Computed values

At the r2SCAN level, Zr2Sb (space group I4/mmm) shows a density of 7.42 g/cm³, an energy above competing phases of -26 meV/atom, a cohesive energy of 5.37 eV/atom and a states at Fermi level of 0.63 per eV per atom.
According to HSE06, In3Al3SiS8 (space group C2) has a calculated band gap of 1.80 eV.
According to r2SCAN, Fe7MoP8Se8 (space group P1) has a formation energy of -0.34 eV/atom.
At the r2SCAN+rVV10 level, Ti7S13 (space group P321) (remark: the magnetic order is undecided) shows a largest atomic moment of 0.26 μB, a magnetisation of 0.05 T, a size of the spin polarisation at Fermi level of 77 % and a lead of parallel spins over the best other order of -0.5 meV per magnetic atom.
According to HSE06, Sr7ZnMn16F48 (space group P3) has a density of 3.79 g/cm³ and an energy above competing phases of 29 meV/atom.
According to r2SCAN+rVV10, BaLa3Ga4 (space group P2_1/m) has a shear modulus of 20 GPa and a Young's modulus of 51 GPa.
According to r2SCAN+rVV10, ScZr5Ru8Bi2 (space group P4/mmm) has a volume of 17.1 Å³/atom.
According to r2SCAN+U, Sr12Fe7WO28 (space group P4mm) (remark: the magnetic order is undecided) has a net magnetic moment of 0.62 μB/atom.
At the HSE06+D3 level, Pt2P8IF23 (space group Cm) shows a calculated least direct gap of 4.58 eV and a density of 3.26 g/cm³.
According to HSE06, K2Li3GaSe4 (space group Ibam) has a net magnetic moment of 0.00 μB/atom.
In experiments on TbCu2In (Fm-3m), the volume is 18.10 Å³/atom (diffraction). At the r2SCAN level, TbCu2In (space group Fm-3m) shows a volume of 17.9 Å³/atom.
At the r2SCAN+rVV10 level, AgBi5Se8 (space group F-43m) shows a density of 6.81 g/cm³, an energy above competing phases of 69 meV/atom and a cohesive energy of 3.02 eV/atom.
At the r2SCAN level, TiV2C2 (space group R-3m) shows a shear modulus of 139 GPa and a Young's modulus of 349 GPa.
At the r2SCAN level, the Fe2Pd7 (0 1 0) surface (space group C2/m) shows a work function of 4.74 eV.
According to HSEsol, Ca7Cu16NiO32 (space group P2) has a volume of 10.4 Å³/atom.
At the r2SCAN+rVV10 level, Cs2F (space group P-4m2) shows a net magnetic moment of 0.00 μB/atom.